{"formula": "LaAlTeSe", "sg": "Pm", "xc": "HSE06 hybrid DFT", "volume [Å³ per atom]": 27.0}
{"formula": "Ru3Rh3Al2", "sg": "Pmmm, No. 47", "xc": "MACE-MPA-0 (machine-learned potential)", "volume [Å³ per atom]": 14.1}
{"formula": "C6H10Te6", "sg": "C2, No. 5", "case": "P = 6 GPa", "xc": "r2SCAN+D3(BJ)", "volume [Å³ per atom]": 12.9}
{"formula": "Al2Cu", "sg": "I4_1/amd, No. 141", "measured": "Al2Cu (I4/mcm): volume = 14.96 Å³/atom (diffraction)", "xc": "PET-OMAD-S (machine-learned potential)", "volume [Å³ per atom]": 14.7}
{"formula": "CsBiCl6", "sg": "R-3m, No. 166", "xc": "r2SCAN meta-GGA", "volume [Å³ per atom]": 34.7}
{"formula": "MnAl6Ge2", "sg": "P-62m", "xc": "MACE-MPA-0 (machine-learned potential)", "volume [Å³ per atom]": 15.9}
{"formula": "La8P3NS3", "sg": "R-3m, No. 166", "case": "+1% biaxial strain parallel to (10-10)", "xc": "PET-OMat-S (machine-learned potential)", "volume [Å³ per atom]": 27.6}
{"formula": "CdSnF6", "sg": "R-3, No. 148", "measured": "volume = 15.06 Å³/atom (diffraction)", "xc": "PET-MAD-S 1.6 (machine-learned potential)", "volume [Å³ per atom]": 14.9}